Simulation summary

| crystal | symmetry | system | method | calculated minimum vertical band gap [eV] | experiment |
|---|---|---|---|---|---|
| PbSnSSe | P4/mmm, no. 123 | uniaxial strain ∥ [110]: +2%, transverse dimensions constant | LAK | 0.195 | - |
| Al2PAs | P3m1, no. 156 | - | PW91 | 1.864 | - |
| calcite-type SrCO3 | - | uniaxial strain ∥ [1-100]: +1.5% | DFT-PBEsol | 4.822 | - |
| beta-quartz SiO2 | - | under biaxial strain of +1.2% in the (0001) plane | PBE0@PBE | 8.357 | unstrained SiO2 (P42/mnm): optical gap = 8.75 eV (single crystal, 290 K, optical absorption threshold) |
| InGaAlP3 | Imm2, no. 44 | under biaxial strain of -1.5% in the (001) plane | PBE+D3(BJ) | 1.475 | - |
| BaCaTi2O6 | Pm, no. 6 | external pressure of 12 GPa | PBE+U | 2.498 | - |
| Sr2TiSnO6 | Fm-3m, no. 225 | in the Ba2TiSnO6 lattice | DFT-r2SCAN | 3.173 | - |
| In3GaTe4 | P3m1 | - | PBE0@PBE | 1.379 | - |
| SrPbF4 | R-3m, no. 166 | - | HSE06@PBE | 6.332 | - |
| La2Zr2O7 | Cmc21, no. 36 | - | DFT-PBEsol | 3.704 | - |
| Cd2SSe | P3m1, no. 156 | - | GW (G0W0 from PBE) | 1.364 | - |
| TaNbO5 | Pm, no. 6 | - | GW (G0W0 from PBE) | 3.811 | - |
| GaAl2N3 | P3m1, no. 156 | P3m1-type order, 17% pairs of dissimilar atoms | r²SCAN+rVV10 | 3.401 | GaAl2N3 (alloy, P63mc): band gap = 4.87 eV (film, optical transmittance and reflectance) |
| PbZnSeTe | P3m1 | - | PBE0@PBE | 2.840 | - |
| In2ClI | Amm2, no. 38 | uniaxial strain ∥ [010]: +1.5% | HSE06@PBE | 1.661 | - |
| BaMgTe2O7 | Ama2, no. 40 | uniaxial strain ∥ [100]: -3% | HSE06@PBE | 3.885 | - |
| AlYO3 | P3m1, no. 156 | - | GW (G0W0 from PBE) | 4.371 | - |
| MoW2O9 | Cmmm, no. 65 | uniaxial strain ∥ [001]: -1.5% | DFT-PBE | 0.978 | - |
| rock-salt NaCl | Fm-3m | - | GW (G0W0 from LDA) | 7.977 | band gap = 9.0 eV (approximate value) |
| CaCdBr4 | P2/m | -1.5% uniaxial strain along [001] | HSE06@PBE | 4.158 | - |
| ZrBr4 | P2/c, no. 13 | under biaxial strain of +3% in the (001) plane | DFT (LDA) | 2.785 | - |
| AgInAsCl | P3m1, no. 156 | under biaxial strain of +1% in the (0001) plane | DFT-r2SCAN | 0.712 | - |
| GeSi5N8 | Pm, no. 6 | under biaxial strain of -0.75% in the (001) plane | HSE06@PBE | 5.654 | - |
| ScY2AlO6 | R3, no. 146 | - | B3LYP | 6.789 | - |